Calculated properties

HSE06@PBE gives Se1 Zn1 ((001) biaxial strain, ε = -2%) a computed VBM–CBM gap of 2.38 eV. When Se1 Zn1 (F-43m) is measured, the band gap is 2.7 eV (p-type).
r2SCAN gives tetragonal Nb1 O6 Sr2 Ti1 (P4/mmm) (ε_biax = -3% in the (001) plane, all other strains zero) a computed VBM–CBM gap of 0.00 eV.
mBJ gives orthorhombic Bi1 O4 P1 (Cmcm) a computed VBM–CBM gap of 5.27 eV. In the lab, Bi1 O4 P1 (P21/c) shows a band gap of 4.49 eV (powder, diffuse reflectance).
HSE06@PBE gives orthorhombic O2 Si1 (Cmcm) ((100) biaxial strain, ε = +1%) a computed VBM–CBM gap of 7.23 eV. When unstrained O2 Si1 (phase not stated) is measured, the band gap is 9.0 eV (indirect).
HSEsol gives rhombohedral Ge1 S1 Se1 Sn1 (R3m) a computed VBM–CBM gap of 0.31 eV.
LDA gives Mg3SSeTe (Imm2) a computed VBM–CBM gap of 1.97 eV.
rev-vdW-DF2 predicts that Ta4MoN4Cl4 (P3m1) has a computed VBM–CBM gap of 0.00 eV.
HSE06@PBE gives monoclinic La1 O6 Pb2 Ta1 (C2/m) a computed VBM–CBM gap of 2.89 eV.
PBE0@PBE predicts that tetragonal Al2 As1 P1 (P-4m2) (-1.5% uniaxial deformation along [001]) has a computed VBM–CBM gap of 2.47 eV.
PBE gives orthorhombic K2 Nb1 O6 Ta1 (Pmm2) (shear strain of +2.4% between the [001] and [100] directions) (remark: doubtful: the cells may differ in a second way, such as a distortion that only some of them made, so their differences needn't come from the stated change) a computed VBM–CBM gap of 1.98 eV. In experiments on unstrained KTa0.5Nb0.5O3 (alloy), the band gap is 3.6 eV.
HSEsol gives rock-salt MnTe (Fm-3m) (remark: not the ground state) a computed VBM–CBM gap of 0.00 eV. Experimentally, MnTe (P63/mmc) has a band gap of 1.27 eV.
HSEsol predicts that TiGeO4 (Cmmm) (+1% biaxial strain in the (010) plane) has a computed VBM–CBM gap of 2.73 eV.
r2SCAN predicts that monoclinic Hg1 S4 Zn3 (Pm) has a computed VBM–CBM gap of 1.57 eV.
HSE06@PBE predicts that an ultrathin sheet of Mo1 S2 Se6 W3 (ε_biax = +2% in plane) has a computed VBM–CBM gap of 1.91 eV.
revPBE predicts that rhombohedral As2 Sc1 V1 (R-3m) has a computed VBM–CBM gap of 0.00 eV.
PBE0@PBE gives cubic K2 Te1 (Fm-3m) ((110) biaxial strain, ε = -1%) a computed VBM–CBM gap of 3.56 eV.
optB88-vdW predicts that tetragonal Ca1 Ge1 H2 O4 (I-42d) (under 6 GPa pressure) has a computed VBM–CBM gap of 4.44 eV.
r2SCAN predicts that rhombohedral Ge1 Li2 O6 W1 (R-3) ((10-10) biaxial strain, ε = +3.6%) has a computed VBM–CBM gap of 2.64 eV.
PBE gives tetragonal Hg1 K2 O2 (I4/mmm) (+1% uniaxial deformation along [110]) a computed VBM–CBM gap of 2.22 eV.
HSE06@PBE gives rhombohedral Mg1 Pb1 S1 Se1 (R3m) a computed VBM–CBM gap of 1.30 eV.
HSE06@PBE gives InGaP2 (P3m1) a computed VBM–CBM gap of 1.43 eV. Experiment gives InGaP2 (alloy, F-43m) a band gap of 1.9 eV (295 K).
r2SCAN gives orthorhombic La1 O1 S1 (Cmce) (ε_biax = -2.25% in the (001) plane, all other strains zero) a computed VBM–CBM gap of 1.92 eV. In experiments on La1 O1 S1 (Cmce), the optical gap is 2.56 eV (the onset of absorption within the sulphur pairs, at an unstated temperature, by diffuse reflectance, on a powder).
SCAN gives HfTi3O8 (P2/m) a computed VBM–CBM gap of 2.25 eV.
PBE gives YLaSiGeO7 (P1) a computed VBM–CBM gap of 4.45 eV.